Simulation summary

DFT-LDA run on SbSeI [Pnma] finished: computed width of the largest electronic gap close to EF = 1.208 eV, computed HOMO-LUMO energy gap ΔEHL = 1.208 eV [lab value: band gap = 1.7 eV (single crystal, indirect)]
hybrid DFT (HSE06) run on tetragonal TiPbO3, substitutional Ga impurity at the Pb site (Ga_Pb), 12.5% Ga (remark: doubtful) finished: computed width of the largest electronic gap close to EF = 1.558 eV
AM05 run on NbVO5 [P1], neutral O vacancy (next to 1 Nb and 2 V), 28-atom cell finished: computed width of the largest electronic gap close to EF = 1.596 eV, computed HOMO-LUMO energy gap ΔEHL = 0.053 eV
hybrid DFT (HSE06) run on CrLiO2 [C2/m] finished: computed width of the largest electronic gap close to EF = 4.750 eV, computed HOMO-LUMO energy gap ΔEHL = 4.750 eV, largest on-site spin moment = 2.870 Bohr magnetons [lab value: CrLiO2 (R-3m): ordered moment = 2.68 μB (for Cr, neutron diffraction)]
DFT (PBE) run on Ge3Si3N8 [Pm], O substituting for N (site 1 of 8), 1 in 16 finished: computed width of the largest electronic gap close to EF = 2.132 eV, computed HOMO-LUMO energy gap ΔEHL = 0.000 eV
DFT-LDA run on ordered Ge0.5Si2.5N4 [I-4] finished: computed width of the largest electronic gap close to EF = 3.539 eV, computed HOMO-LUMO energy gap ΔEHL = 3.539 eV
DFT-LDA run on wurtzite AlN [P6_3mc], substitutional Ga impurity at the Al site (Ga_Al), 1 in 18 finished: computed width of the largest electronic gap close to EF = 4.110 eV, computed HOMO-LUMO energy gap ΔEHL = 4.110 eV [lab value: undoped AlN (adamantine, P63mc): band gap = 6.2 eV (300 K)]
DFT (PBE) run on ordered Ge0.875Si0.125 [C2/m] finished: computed width of the largest electronic gap close to EF = 0.229 eV, computed HOMO-LUMO energy gap ΔEHL = 0.229 eV